Simulation summary

Zr2RuN (space group P63/mmc, hexagonal), using the Zr2RuC cell parameters; DFT-PBEsol; average nearest-neighbor distance: 2.409 Å; average of the 6 shortest interatomic distances from the N site: 2.287 Å
GaCuS2 (space group P3m1, trigonal); PET-OMAD-S (machine-learned potential); lowest zone-center optical phonon frequency (negative if imaginary): 50.29 cm⁻¹
2H-GeC, at 1.5 GPa; DFT-HSE06; computed band gap: 3.27 eV
Tl3TaS4 (space group I-43m, cubic); DFT-PBEsol (remark: without LO-TO splitting); highest optical phonon frequency at Γ: 422 cm⁻¹
Ir3Si (space group Pm-3m); DFT-PBE; cell volume per atom: 14.1 A^3/atom
Ti2CGe MAX phase (space group P63/mmc), at 9 GPa; DFT-PBEsol (remark: doubtful); DOS near E_F (about ±0.2 eV): 0.365 states/eV per atom
ZrPdSi (space group F-43m, cubic); DFT-PBEsol; ρ_calc: 6.819 g/cm3; average nearest-neighbor distance: 2.613 Å; lattice constant a: 6.036 Å; average of the 4 shortest interatomic distances from the Zr site: 2.613 Å
SnCu2 (space group I4/mmm, tetragonal); DFT-PBE; formation energy from the elements: 0.08 eV per atom
TiAl3-type TaGa3, +2.4% biaxial strain parallel to (001); DFT-r2SCAN; basal-plane resistivity scaling figure of merit (ρ_0λ): 44.81 10⁻¹⁶ Ω m²; ρλ product along [001]: 40.50 10⁻¹⁶ Ω m²; strain energy per atom: 17.65 meV atom⁻¹; average in-plane normal stress (+ tensile, − compressive): 7.124 GPa
SrSn2P2 (space group P-3m1, trigonal); DFT-PBEsol; DOS near E_F (about ±0.2 eV): 0.479 states/eV per atom
ZnGeN2 (space group R-3m); PBE+rVV10L+U; computed direct gap E_g,dir: 1.270 eV; vs observed: ZnGeN2 (beta-NaFeO2-type orthorhombic, Pna21): band gap = 3.4 eV (powder, UV-vis diffuse reflectance)
antifluorite Mg2Sn (space group Fm-3m), +3% biaxial strain in the (001) plane; DFT-PBEsol (remark: doubtful); intrinsic resistivity at 300 K: 68.1 uOhm cm
GaAlSb2 (space group P-4m2, tetragonal); TPSS; cell volume per atom: 29.7 A^3/atom
α-Ti (space group P63/mmc, hexagonal); DFT-PBEsol; DOS near E_F (about ±0.2 eV): 1.064 states/eV per atom; mean carrier speed at the Fermi energy: 2.761 10⁵ m/s; isotropically averaged Drude plasma energy: 3.942 eV; in-plane Drude plasma frequency: 3.909 eV; Drude plasma energy ħω_p along the c axis: 4.008 eV; product of resistivity and electron mean free path, averaged over directions: 11.40 10⁻¹⁶ Ω m²; vs observed: plasma energy = 2.52 eV (Drude fit by eye to infrared optical constants)
GaAlBP3 (space group P3m1, trigonal); PET-OMAD-S (machine-learned potential); formation energy from the elements: -0.24 eV per atom
rock-salt NaBr (space group Fm-3m, cubic), -1% [001] uniaxial strain; DFT-r2SCAN; ρ_calc: 3.296 g/cm3; average nearest-neighbor distance: 2.936 Å; shortest Na–neighbor distance in the first coordination shell: 2.936 Å; longest center-to-vertex distance in the Na coordination polyhedron: 2.971 Å; strain averaged over the two transverse directions: 0.165 %; vs observed: unstrained NaBr (Fm-3m): density = 3.2 g/cm³ (single crystal, 293 K)
SrHgO2 (space group R-3m, rhombohedral); DFT-PBEsol (remark: without LO-TO splitting); highest optical phonon frequency at Γ: 653 cm⁻¹
MgO, -1.6% [001] uniaxial strain; HSE06@PBE; computed direct gap E_g,dir: 6.583 eV; vs observed: unstrained MgO (magnesia, Fm-3m): band gap = 7.8 eV
anatase TiO2, -1% biaxial strain parallel to (001); GFN1-xTB (tight binding) (remark: doubtful); reciprocal of the direction-averaged inverse hole effective mass: 1.243 mₑ; vs observed: unstrained TiO2 (anatase, I41/amd): hole mass = 0.8 m_e (298 K)
chalcopyrite AgAlS2 (space group I-42d, tetragonal); PET-OMAD-S (machine-learned potential); cell volume per atom: 20.7 A^3/atom; vs observed: volume = 20.80 Å³/atom (diffraction)
antifluorite Li2O, at 2.5 GPa; DFT-PBEsol; bulk modulus: 94 GPa; vs observed: Li2O (Fm-3m) at ambient pressure: bulk modulus = 82 GPa (300 K, from elastic constants by inelastic neutron scattering)
GaBPSb (space group P3m1, trigonal), -1.5% [0001] uniaxial strain; DFT-PBEsol; bulk modulus: 97 GPa
Li (space group Im-3m); WC; product of resistivity and electron mean free path, averaged over directions: 9.373 10⁻¹⁶ Ω m²
zinc-blende ZnSe (space group F-43m), +2.25% biaxial strain in the (001) plane, other dimensions held; DFT-PBEsol; electron effective mass: 0.08 mₑ; vs observed: unstrained ZnSe (cubic, F-43m): electron mass = 0.16 m_e
B3 BeTe, +2.25% biaxial strain parallel to (001); DFT-PBEsol; ρ_calc: 5.004 g/cm3; average nearest-neighbor distance: 2.452 Å; shortest Te–neighbor distance in the first coordination shell: 2.452 Å; longest center-to-vertex distance in the Te coordination polyhedron: 2.452 Å; out-of-plane strain normal to (001): -1.867 %; vs observed: unstrained BeTe (F-43m): density = 5.09 g/cm³
ZnTe (space group F-43m), -0.5% biaxial strain in the (001) plane; PBE0; computed direct gap E_g,dir: 2.910 eV; vs observed: unstrained ZnTe (cubic, F-43m): band gap = 2.25 eV (300 K)
NiAs-type NiTe; DFT-PBEsol; cell volume per atom: 17.7 A^3/atom; vs observed: volume = 18.45 Å³/atom (diffraction)
In2PAs (space group I-42d); PET-OMAD-S (machine-learned potential); formation energy from the elements: -0.20 eV per atom
B1 CaS; PBEsol on HSE06 bands with spin–orbit coupling; μ_n (directional avg., T = 300 K): 80.79 cm2/V·s
BNO4 (space group I-4, tetragonal); DFT-PBEsol; elastic constant C33: 237.5 GPa; elastic constant C44: 133.1 GPa; VRH Poisson's ratio: 0.183; polycrystalline P-wave velocity: 9.072 km s⁻¹; transverse wave speed c_T in a polycrystalline solid: 5.652 km s⁻¹; θ_D from the mean sound velocity: 924.9 K
Al6P5N (space group P31m); PET-OMAD-S (machine-learned potential); polycrystalline P-wave velocity: 7.769 km s⁻¹; transverse wave speed c_T in a polycrystalline solid: 4.128 km s⁻¹; θ_D from the mean sound velocity: 521.0 K
hexagonal diamond Si, shear strain of +2.25% between the [1-100] and [11-20] directions; DFT-PBEsol; lowest zone-center optical phonon frequency (negative if imaginary): 93.63 cm⁻¹